First-principles data

When C15 HfZn₂ is calculated with rev-vdW-DF2, the a-axis length is 7.286 Å. In the lab, it shows a = 7.32 Å (experimental value quoted from Drašner and Blažina).
When Ba₂YCu₄O₈ (Cmmm, orthorhombic) is calculated with r2SCAN, the a-axis length is 3.854 Å, the lattice parameter b is 27.102 Å and the c-axis length is 3.857 Å. Experimentally, it has a = 3.871, b = 27.231, c = 3.84 Å (295 K, diffraction, on the paper's own axes).
We ran LDA on CuSiO₃·H₂O (R3̄, rhombohedral) and found that its a-axis length is 14.379 Å and its c-axis length is 7.627 Å. Measurements on it find a = 14.69, c = 7.85 Å.
We ran BEEF-vdW on Th₃N₄ (R3̄m, rhombohedral) and found that its a-axis length is 3.884 Å and its c-axis length is 27.641 Å. When Th3N4 (R-3m) is measured, a = 3.871, c = 27.385 Å (Al4C3 type, 298 K, X-ray powder diffraction).
We ran vdW-DF3-opt2 on BaIn₂O₄ (P2₁/c, monoclinic) and found that its a-axis length is 10.432 Å, its lattice parameter b is 5.866 Å, its c-axis length is 14.495 Å and its β is 109.84 °.
When Na5Al3F14 (P4/mnc) is calculated with BLYP, the a-axis length is 7.189 Å and the c-axis length is 10.614 Å. Measurements on Na5Al3F14 (P4/mnc) find a = 7, c = 10.39 Å (chiolite, powder, 298 K, X-ray diffraction).
When CsInCl₃ (I4/m, tetragonal) is calculated with HSE06, the a-axis length is 17.292 Å and the c-axis length is 11.175 Å.
We ran SCAN on otavite (CdCO₃) and found that its a-axis length is 4.934 Å and its c-axis length is 16.237 Å. Experiment gives CdCO3 (R-3c) a = 4.92, c = 16.296 Å (X-ray powder diffraction).
We ran HSE06+D3 on argyrodite-type Ag₇AsS₆ and found that its a-axis length is 10.325 Å. As measured, Ag7AsS6 (P213) has a = 10.475 Å (diffraction).
When CeCoIn5 (P4/mmm) is calculated with rev-vdW-DF2, the a-axis length is 4.612 Å and the c-axis length is 7.529 Å. When CeCoIn5 (P4/mmm) is measured, a = 4.613, c = 7.551 Å (time-of-flight neutron powder diffraction).
When beta-FeSi₂ is calculated with rVV10, the a-axis length is 9.931 Å, the lattice parameter b is 7.803 Å and the c-axis length is 7.859 Å. In the lab, FeSi2 (Cmce) shows a = 9.877, b = 7.814, c = 7.83 Å (beta, orthorhombic, Cmce setting, powder XRD, on the paper's own axes).
We ran B3LYP on BaTiSi₃O₉ (P6̄c2, hexagonal) and found that its a-axis length is 6.702 Å and its c-axis length is 9.836 Å. Measurements on it find a = 6.643, c = 9.757 Å (benitoite).
We ran r²SCAN0 on alunite (KAl₃(SO₄)₂(OH)₆) and found that its a-axis length is 6.952 Å and its c-axis length is 17.198 Å. In the lab, it shows a = 6.96, c = 17.35 Å (alunite).
When Cs₂SnI₆ (Fm3̄m, cubic) is calculated with HSE06+D3, the a-axis length is 11.464 Å. Experiment gives Cs2SnI6 (Fm-3m) a = 11.628 Å (cubic vacancy-ordered perovskite, powder XRD).
We ran HSE06+D3 on YbAgGe (P6̄2m, hexagonal) and found that its a-axis length is 6.928 Å and its c-axis length is 4.344 Å. Measurements on it find a = 7.052, c = 4.139 Å (diffraction).
When LiOH (P4/nmm, tetragonal) is calculated with rev-vdW-DF2, the a-axis length is 3.535 Å and the c-axis length is 4.330 Å. In experiments on it, a = 3.56 Å (PbO type).
We ran SCAN on HgCdSBr (Cmmm, orthorhombic) and found that its a-axis length is 9.496 Å, its lattice parameter b is 16.767 Å and its c-axis length is 5.497 Å.
When Tl₂Te (C2/c, monoclinic) is calculated with RPBE (remark: it relaxed far from the starting structure), the a-axis length is 16.923 Å, the lattice parameter b is 9.483 Å, the c-axis length is 34.314 Å and the β is 95.03 °.
We ran B3LYP on Li₂BeF₄ (R3̄, rhombohedral) and found that its a-axis length is 13.350 Å and its c-axis length is 8.912 Å. Measurements on it find a = 13.29, c = 8.91 Å (Be2SiO4 type, single crystal, hexagonal cell, single-crystal X-ray diffraction).
We ran BEEF-vdW on full-Heusler Ni₂HfSn (Fm3̄m, cubic) and found that its a-axis length is 6.304 Å. Measurements on it find a = 6.237 Å (AlCu2Mn type, powder).
We ran revPBE+D3 on PbVO3Cl (Pnma) and found that its a-axis length is 10.086 Å, its lattice parameter b is 5.280 Å and its c-axis length is 7.242 Å. In experiments on PbVO3Cl (Pnma), a = 10.022, b = 5.288, c = 7.171 Å (single crystal, 153 K, single-crystal X-ray diffraction, on the paper's own axes).
We ran r²SCAN+D3 on A7 Sb and found that its a-axis length is 4.321 Å and its c-axis length is 11.317 Å. When it is measured, a = 4.307, c = 11.273 Å (trigonal).
We ran optB88-vdW on α-BeBr₂ and found that its a-axis length is 5.484 Å, its lattice parameter b is 10.370 Å and its c-axis length is 5.559 Å. Measurements on it find a = 5.569, b = 10.405, c = 5.543 Å (diffraction, on the paper's own axes).
We ran B3LYP on PdCrO₂ delafossite and found that its a-axis length is 2.976 Å and its c-axis length is 18.143 Å. Experimentally, it has a = 2.923, c = 18.093 Å (delafossite, 300 K, hexagonal setting, synchrotron X-ray powder diffraction).